monoclinic Mo2B2O9 [P21/c, monoclinic] by r²SCAN → volume per atom 12.7 Å3/atom
orthorhombic Gd2MgO4 [Cmce, orthorhombic] by r²SCAN → volume per atom 13.3 Å3/atom
orthorhombic CuSc2Te2F4 [Pmma, orthorhombic] by r²SCAN → volume per atom 18.7 Å3/atom
tetragonal Zr10O14N2Se3 [I-4m2, tetragonal] by r2SCAN+rVV10 → volume per atom 13.1 Å3/atom
tetragonal SmScRu2Si2 [P4/nmm, tetragonal] by r²SCAN → volume per atom 18.8 Å3/atom
orthorhombic Cr3C2, non-spin-polarized by r²SCAN → volume per atom 8.6 Å3/atom; vs lab value: Cr3C2 (Pnma): volume = 8.98 Å³/atom (diffraction)
monoclinic Fe3SnSi [Cm, monoclinic] by r²SCAN → volume per atom 16.1 Å3/atom
tetragonal La6VN [P4/nmm, tetragonal] by r²SCAN → volume per atom 31.1 Å3/atom
MgCrC2O6 [P-1] by r2SCAN+U+rVV10 → volume per atom 11.2 Å3/atom
rhombohedral Ti2Mn3Si [R-3m, rhombohedral] by r²SCAN → volume per atom 13.5 Å3/atom
ilmenite AgSbO3 [R-3] by r²SCAN → volume per atom 13.8 Å3/atom; vs lab value: AgSbO3 (Fd-3m): volume = 13.44 Å³/atom (298 K, diffraction)
orthorhombic Mg2AlNbO6 [Pna21, orthorhombic] by r²SCAN → volume per atom 10.7 Å3/atom